crystal  space group  case  method  remark  result  observed
trigonal CsCaSbCl₆  P312  Pb dopant on a Sb site, 16.7% Pb  HSE  doubtful: the k-mesh, or the interpolation on it, may be too coarse  calculated widest gap near the Fermi level 4.042 eV; calculated gap between filled and empty levels 0.091 eV  -
Si4Ge3Sn  Cmm2  -  CAM-B3LYP  -  calculated widest gap near the Fermi level 3.051 eV; calculated gap between filled and empty levels 3.051 eV  -
Ba2V3O9  P21  Cl substituting for O (site 9 of 9), 1 in 18  HSE  doubtful  calculated widest gap near the Fermi level 2.776 eV  -
elpasolite-type K2LiFeF6  Fm-3m  -  LDA+U  -  calculated widest gap near the Fermi level 3.424 eV; calculated gap between filled and empty levels 3.424 eV  -
hexagonal YHBrI  P6̄m2  neutral I-site vacancy, 32-atom cell  r²SCAN50  doubtful  calculated widest gap near the Fermi level 3.257 eV  -
orthorhombic iodine  Cmcm  substitutional Se (site 2 of 2), 1 in 32  MN15  doubtful  calculated widest gap near the Fermi level 2.363 eV; calculated gap between filled and empty levels 2.363 eV  undoped I (Cmce): band gap 1.3 eV
Ga3AlP2Sb2  Pm  -  HSE  -  calculated widest gap near the Fermi level 0.578 eV; calculated gap between filled and empty levels 0.578 eV  -
PdTaF6  -  sheet  vdW-DF3-opt1  -  calculated widest gap near the Fermi level 1.896 eV; calculated gap between filled and empty levels 0.000 eV  -
cubic thallium manganese chloride  -  O dopant on a Cl site, 1 in 18  HSE  -  calculated widest gap near the Fermi level 2.931 eV; calculated gap between filled and empty levels 2.931 eV; net spin moment of the cell 1 μB; largest spin moment on one atom 4.553 μB  -
orthorhombic ZnInNO  Pmc2₁  neutral O-site vacancy, 32-atom cell  r²SCAN  -  calculated widest gap near the Fermi level 1.175 eV; calculated gap between filled and empty levels 1.175 eV  -
orthorhombic copper germanate  -  vanadium dopant on a Ge site, 1 in 8  r²SCAN+D3(BJ)  not the ground state  calculated widest gap near the Fermi level 0.694 eV; calculated gap between filled and empty levels 0.150 eV  undoped CuGeO3 (orthorhombic chain germanate, Pmma): band gap 3.5 eV (optical absorption)
tetragonal SnGe₂As₄  P4̄2m  Pb dopant on a Sn site, 1 in 4  HSE  -  calculated widest gap near the Fermi level 0.309 eV; calculated gap between filled and empty levels 0.309 eV  -